First-principles data

| Formula | Space group | Method | V/N [Å³ per atom] | observed |
|---|---|---|---|---|
| trigonal SrAs2O6 | P-31m, No. 162 | MS2 | 13 | - |
| orthorhombic TaSi2 | Fddd, No. 70 | MACE-MPA-0 (machine-learned potential) | 15 | TaSi2 (P6422): volume 14.47 Å³/atom (diffraction) |